DFT results

When ZrSiO₄ in #187 is calculated with r²SCAN, the theoretical density is 2.175 g/cm3, the mean nearest-neighbor separation is 1.700 Å, the a-axis lattice constant is 5.844 Å, the unit cell dimension c is 9.460 Å and the ⟨d⟩ from the Zr site to its 4 NNs is 1.952 Å. Experimentally, ZrSiO4 (phase not stated) has a density of 4.7 g/cm³.

When Si3Fe in Fm-3m is calculated with PBE, the theoretical density is 4.660 g/cm3, the mean nearest-neighbor separation is 2.531 Å, the a-axis lattice constant is 5.845 Å and the ⟨d⟩ from the Si site to its 8 NNs is 2.531 Å.

We ran PBE on Ge₂N₂O in #44 and found that its theoretical density is 4.404 g/cm3, its mean nearest-neighbor separation is 1.808 Å, its a-axis lattice constant is 3.101 Å, its b-axis lattice constant is 9.329 Å, its unit cell dimension c is 4.933 Å and its minimum pair distance r_min around Ge sites is 1.782 Å.

When In in #221 is calculated with PBEsol, the theoretical density is 6.931 g/cm3, the mean nearest-neighbor separation is 3.019 Å, the a-axis lattice constant is 3.019 Å and the ⟨d⟩ from the In site to its 6 NNs is 3.019 Å. In experiments on In (A6, I4/mmm), the density is 7.31 g/cm³ (298 K).

When Y2AlInN4 in R3m is calculated with PBEsol, the theoretical density is 6.296 g/cm3, the mean nearest-neighbor separation is 2.282 Å, the a-axis lattice constant is 3.289 Å, the unit cell dimension c is 31.72 Å and the ⟨d⟩ from the Al site to its 6 NNs is 2.191 Å.

We ran rev-vdW-DF2 on As₂O₂Te in #160 and found that its theoretical density is 6.022 g/cm3, its mean nearest-neighbor separation is 2.372 Å, its a-axis lattice constant is 3.494 Å, its unit cell dimension c is 24.21 Å and its ⟨d⟩ from the As site to its 3 NNs is 2.291 Å.

We ran PBE on Ge3ZrSn2O9 in P-3m1 and found that its theoretical density is 5.369 g/cm3, its mean nearest-neighbor separation is 2.093 Å, its a-axis lattice constant is 5.855 Å, its unit cell dimension c is 7.194 Å and its ⟨d⟩ from the Ge site to its 12 NNs is 2.863 Å.

When ilmenite-type MgGeO₃ in #148 is calculated with PBE, the theoretical density is 4.777 g/cm3, the mean nearest-neighbor separation is 1.920 Å, the a-axis lattice constant is 5.010 Å, the unit cell dimension c is 13.91 Å and the ⟨d⟩ from the Ge site to its 6 NNs is 1.935 Å. In experiments on it, the density is 4.97 g/cm³ (ilmenite) and a = 4.937, c = 13.741 Å (298 K, X-ray powder diffraction).

When CdPb₂F₆ in #139 is calculated with PBE, the theoretical density is 7.277 g/cm3, the mean nearest-neighbor separation is 2.329 Å, the a-axis lattice constant is 4.551 Å, the unit cell dimension c is 14.12 Å and the ⟨d⟩ from the Cd site to its 6 NNs is 2.252 Å.

We ran PBEsol on Pd2Ge in P63/mmc and found that its theoretical density is 10.79 g/cm3, its mean nearest-neighbor separation is 2.571 Å, its a-axis lattice constant is 4.264 Å, its unit cell dimension c is 5.578 Å and its avg. 1NN shell distance (Pd site) is 2.779 Å. In the lab, Pd2Ge (Fe2P type, P-62m) shows a density of 10.69 g/cm³ (X-ray density).

When SnCSi₆ in #160 is calculated with PBE, the theoretical density is 3.258 g/cm3, the mean nearest-neighbor separation is 2.178 Å, the a-axis lattice constant is 7.521 Å, the unit cell dimension c is 9.340 Å and the ⟨d⟩ from the C site to its 4 NNs is 2.089 Å.

When PbTi3O8 in Cmmm is calculated with PBEsol, the theoretical density is 5.908 g/cm3, the mean nearest-neighbor separation is 1.965 Å, the a-axis lattice constant is 6.620 Å, the b-axis lattice constant is 6.627 Å, the unit cell dimension c is 6.135 Å and the ⟨d⟩ from the Ti site to its 6 NNs is 1.966 Å.

We ran PBEsol on Y₅GaN₆ in #187 and found that its theoretical density is 5.184 g/cm3, its mean nearest-neighbor separation is 2.249 Å, its a-axis lattice constant is 3.939 Å, its unit cell dimension c is 14.27 Å and its ⟨d⟩ from the Y site to its 4 NNs is 2.293 Å.

We ran PBEsol on NbScSr₂O₆ in #123 and found that its theoretical density is 5.155 g/cm3, its mean nearest-neighbor separation is 2.127 Å, its a-axis lattice constant is 4.032 Å, its unit cell dimension c is 8.108 Å and its ⟨d⟩ from the Nb site to its 6 NNs is 1.987 Å.

We ran PBEsol on Sn2Bi2SeTe4 in Cm and found that its theoretical density is 6.999 g/cm3, its mean nearest-neighbor separation is 2.979 Å, its a-axis lattice constant is 13.76 Å, its b-axis lattice constant is 6.189 Å, its unit cell dimension c is 9.722 Å and its angle β between the conventional lattice vectors a and c is 134.5 deg.

When In₂Sc₂LaN₅ in #160 is calculated with PBE, the theoretical density is 6.536 g/cm3, the mean nearest-neighbor separation is 2.338 Å, the a-axis lattice constant is 3.383 Å, the unit cell dimension c is 40.65 Å and the ⟨d⟩ from the La site to its 6 NNs is 2.517 Å.

When PbSe in #63 is calculated with r2SCAN+rVV10, the theoretical density is 8.364 g/cm3, the mean nearest-neighbor separation is 2.808 Å, the a-axis lattice constant is 4.277 Å, the b-axis lattice constant is 11.99 Å, the unit cell dimension c is 4.431 Å and the ⟨d⟩ from the Se site to its 5 NNs is 3.027 Å. In the lab, PbSe (rock salt, Fm-3m) shows a density of 8.26 g/cm³.

When FeNi in #227 is calculated with PBEsol, the theoretical density is 8.790 g/cm3, the mean nearest-neighbor separation is 2.483 Å and the a-axis lattice constant is 7.022 Å. Experiment gives FeNi (tetrataenite, P4/mmm) a density of 8.275 g/cm³ (calculated from cell).

When MoN in P63/mmc is calculated with PBEsol, the theoretical density is 9.293 g/cm3, the mean nearest-neighbor separation is 2.147 Å, the a-axis lattice constant is 2.833 Å, the unit cell dimension c is 11.30 Å and the minimum pair distance r_min around Mo sites is 2.132 Å. In the lab, MoN (hexagonal) shows a density of 9.18 g/cm³ (theoretical (full) density).

We ran r²SCAN on AuI in #63 and found that its theoretical density is 9.297 g/cm3, its mean nearest-neighbor separation is 2.917 Å, its a-axis lattice constant is 4.098 Å, its b-axis lattice constant is 14.23 Å and its ⟨d⟩ from the Au site to its 9 NNs is 3.184 Å. Experimentally, AuI (P42/ncm) has a density of 8.25 g/cm³ (293 K, pycnometry).

When HfGeTi₂O₈ in #3 is calculated with PBEsol, the theoretical density is 5.575 g/cm3, the mean nearest-neighbor separation is 1.920 Å, the a-axis lattice constant is 5.357 Å, the b-axis lattice constant is 5.362 Å, the unit cell dimension c is 5.603 Å and the angle β between the conventional lattice vectors a and c is 118.5 deg.

We ran PBEsol on Mg₃SSeTe in #156 and found that its theoretical density is 3.186 g/cm3, its mean nearest-neighbor separation is 2.545 Å, its a-axis lattice constant is 4.236 Å, its unit cell dimension c is 10.45 Å and its ⟨d⟩ from the Mg site to its 4 NNs is 2.605 Å.

We ran PBEsol on SnInLi in #194 and found that its theoretical density is 5.774 g/cm3, its mean nearest-neighbor separation is 2.987 Å, its a-axis lattice constant is 5.082 Å, its unit cell dimension c is 6.185 Å and its ⟨d⟩ from the In site to its 11 NNs is 3.171 Å.

When 2H-InAs is calculated with PBEsol (remark: doubtful), the theoretical density is 5.577 g/cm3. When InAs (cubic, F-43m) is measured, the density is 5.667 g/cm³ (300 K).